When Ti2Ru3Sb2 in R3m is calculated with r2SCAN shifted to the HSE06 gap, the calculated onset above band gap is 0.33 eV, the onset of direct absorption at 10 per μm is 1.78 eV, the direct absorption at 589 nm is 51 per μm and the efficiency of an ideal solar cell 0.5 μm thick by direct absorption is 23.1 %.
We ran r2SCAN+U on monoclinic RbCeScCl6 in C2/c, #15 and found that its magnetisation is 0.076 T.
In the lab, RbCoCl3 (P63/mmc) shows an ordered moment of 3.19 μB (for Co, 1.5 K, neutron powder diffraction). We ran HSE06 on RbCoCl3 in P63/mmc and found that its sizes of the largest moments within atomic spheres (Co) is 2.67 μB.
When SrGaNbO5 in C2/c is calculated with r2SCAN, the elastic constant (C11) is 165 GPa, the elastic constant (C12) is 73.2 GPa, the elastic constant (C13) is 71.2 GPa, the elastic constant (C22) is 251 GPa, the elastic constant (C23) is 86.8 GPa and the elastic constant (C33) is 231 GPa.
We ran r2SCAN on monoclinic La8FeAg2 in C2/m, #12 and found that its electrons per atom (filled shells, Ag 4d) is 9.7 and its band centre from the Fermi level (filled shells, Ag 4d) is -5.15 eV.
When monoclinic Ba2AuAl2 in C2/c, #15 is calculated with r2SCAN, the states at Fermi level with spin-orbit coupling is 0.58 per eV per atom.
We ran r2SCAN on rhombohedral La2PtAl3 in R-3m, #166 and found that its mean Bader charge (La) is 1.17 e, its mean Bader charge (Pt) is -2.41 e and its mean Bader charge (Al) is 0.02 e.
When Na3CeY2O6 in C2/m is calculated with r2SCAN+U, the energy above hull is 26 meV/atom and the density is 4.64 g/cm³.